First-principles data

Ge₂N₂O (space group Cmc2₁, no. 36), under uniaxial strain of -0.5% in the [001] direction
functional: MACE-MPA-0 (machine-learned potential)
ΔE vs. the undeformed cell: 0.209 meV atom⁻¹
uniaxial stress (tension positive): -0.951 GPa

t-platinum dibismuthide
functional: PBEsol
DOS within ~0.2 eV of EF: 0.405 states/eV per atom

AuGa₂ (space group Fm3̄m, no. 225)
functional: PET-OMAD-S (machine-learned potential)
average volume per atom: 18.7 Å^3/atom
measured: volume = 18.57 Å³/atom (diffraction)

beta-NiZn (space group Pm3̄m, no. 221), -3.6% [001] uniaxial strain, lateral dimensions fixed
functional: PBE
mean nearest-neighbour distance: 2.470 angstrom
minimum first-shell distance around Ni: 2.470 angstrom
maximum first-shell Ni–neighbour separation r_max: 2.470 angstrom

In₂Ga₂AsSb₃ (space group Imm2, no. 44), pressurized to 0.5 GPa
functional: r²SCAN
DOS within ~0.2 eV of EF: 0.446 states/eV per atom

RuCoPtSi₆ (space group Imm2, no. 44)
functional: r²SCAN
remark: doubtful: it includes the strain energy of another functional's geometry
formation enthalpy: -0.39 eV per atom

CdCoO₂ (space group P4̄m2, no. 115), under uniaxial strain of -1% in the [110] direction
functional: PBEsol
theoretical energy band gap: 0.00 eV

ZrTi₃O₈ (space group Cmmm, no. 65), -0.8% (010) biaxial strain
functional: PBE
lattice parameter a: 6.576 angstrom
lattice parameter b: 6.705 angstrom
lattice constant c: 6.052 angstrom
D_calc: 4.515 g/cm³
mean nearest-neighbour distance: 1.968 angstrom
minimum first-shell distance around Zr: 2.076 angstrom

MoWB₈ (space group C2/m, no. 12)
functional: PET-MAD-S 1.6 (machine-learned potential)
remark: without LO-TO splitting
highest-frequency Γ mode without LO–TO splitting: 898 cm-1

anatase-type ZrO2 (space group I41/amd), -1% uniaxial strain along [001]
functional: PBEsol
average volume per atom: 14.2 Å^3/atom
measured: unstrained ZrO2 (P21/c): volume = 11.72 Å³/atom (diffraction)

Y₃GaC (space group Pm3̄m, no. 221)
functional: r²SCAN
formation enthalpy: -0.66 eV per atom

CoNi₁₁O₁₆ (space group P4̄m2, no. 115)
functional: PBE+U
magnetization M: 0.04 μ_B/atom

RuIr (space group P6̄m2, no. 187), -3% (0001) biaxial strain, out-of-plane dimension fixed
functional: PBE
DOS within ~0.2 eV of EF: 0.866 states/eV per atom
average electron speed at the Fermi level: 5.854 10⁵ m/s
ΔE vs. the undeformed cell: 71.95 meV atom⁻¹
half-trace of the in-plane stress tensor (compression negative): -29.73 GPa

In2GaScTe6 (space group P-6m2)
functional: MACE-MPA-0 (machine-learned potential)
formation enthalpy: -0.37 eV per atom

BaNiSTe (space group Pmm2, no. 25), pressurized to 1 GPa
functional: PBEsol
remark: doubtful: the average over energy may be far from the value at the Fermi level itself, and can even change the other way
DOS within ~0.2 eV of EF: 0.584 states/eV per atom

Ta₃SbSe₁₆I₂ (space group F222, no. 22)
functional: rSCAN
remark: doubtful: it includes the strain energy of another functional's geometry
formation enthalpy: -0.41 eV per atom